r2SCAN+rVV10 gives In₃SbS₆ in P2₁/m a volume of 23.0 Å³/atom.
r2SCAN gives Ge₃₂OSe₃₁ in Pm3̄m a volume of 21.9 Å³/atom.
r2SCAN predicts that Hf₂ZrFe₉ in R3̄m has a volume of 14.0 Å³/atom.
r2SCAN+rVV10 predicts that YScBiO in P4/nmm has a volume of 21.6 Å³/atom.
r2SCAN gives barium indium tantalate in Fm3̄m a volume of 14.3 Å³/atom.
HSE06 gives CaAl2P2 in P63/mmc a volume of 21.3 Å³/atom.
r2SCAN predicts that LaMg₆Ge₂ in C2/m has a volume of 23.5 Å³/atom.
r2SCAN gives Ca₂Pt₇HgP₃ in I4̄m2 a volume of 17.2 Å³/atom.
r2SCAN gives Cd4Te3Se in I-42m a volume of 33.6 Å³/atom.
HSEsol gives Pb₁₅SnTe₁₆ in Im3̄m a volume of 33.2 Å³/atom.
HSEsol gives Mg₈HgCd₂₃Se₃₂ in P4̄2m a volume of 27.5 Å³/atom.
r2SCAN gives TiNb₂B₄ in Immm a volume of 10.2 Å³/atom.
r2SCAN+rVV10 gives TlBiP₂S₆ in P2₁ a volume of 23.8 Å³/atom. Measurements on it find a volume of 23.81 Å³/atom (273 K, diffraction).
vdW-DF3-opt2 gives delta-Sb₂Te a volume of 31.9 Å³/atom.
r2SCAN predicts that AuHf₇O₁₆ in P1 has a volume of 11.3 Å³/atom.
r2SCAN gives Hf₅N₄ in P3̄m1 a volume of 12.9 Å³/atom.
r2SCAN predicts that Sc₂Mn₁₂Si₇ in P6̄ has a volume of 14.1 Å³/atom.
r2SCAN+rVV10 predicts that In₅Sn₂Bi₅ in C2/m has a volume of 28.8 Å³/atom.
r2SCAN gives CsN3O4 in Pca21 a volume of 16.4 Å³/atom.
r2SCANh gives Sr₂₄VW₇O₄₈ in P1̄ a volume of 14.1 Å³/atom.
r2SCAN+rVV10 predicts that palladium(II) selenide in R3̄m has a volume of 19.3 Å³/atom. When PdSe (P42/mbc) is measured, the volume is 19.50 Å³/atom (153 K, diffraction).
BEEF-vdW predicts that MgAg5Hg2 in Pbam has a volume of 19.9 Å³/atom.
r2SCAN+rVV10 gives NdDy in R3m a volume of 33.3 Å³/atom.
r2SCAN+U gives In₁₁TiW₁₂O₄₈ in Cmmm a volume of 12.0 Å³/atom.